{"formula": "zinc-blende InSb", "sg": "F-43m", "xc": "r2SCAN", "H_V (empirical estimate) [GPa]": 3.287, "isotropic aggregate V_P [km s⁻¹]": 3.572, "transverse wave speed c_T in a polycrystalline solid [km s⁻¹]": 1.975, "θ_D from the mean sound velocity [K]": 199.9, "measured": "Knoop hardness 2.16 GPa, longitudinal speed of sound 3.4 km/s, transverse speed of sound 1.91 km/s (293 K), Debye temperature 207 K"}
{"formula": "hexagonal WS2 (tungsten disulphide)", "sg": "P63/mmc", "xc": "revPBE", "electron effective mass [m0]": 0.51}
{"formula": "Zr3Nb3Hg2", "sg": "P321", "case": "3 + 3 superlattice", "xc": "PBEsol", "cell volume per atom [Å^3/atom]": 19}
{"formula": "tetragonal NiPtFeMn", "sg": "P4mm", "xc": "PBEsol", "enthalpy of formation [eV/atom]": -0.1}